With EV93, we obtain for Li2YScTe4 (P2/m) a computed energy gap of 0.95 eV.
Calculations on FeSi-type RuSi (P2_13) (+0.8% [110] uniaxial strain) with PBEsol yield a computed energy gap of 0.20 eV. In the lab, unstrained RuSi (P213) shows a band gap of 0.26 eV (electrical transport).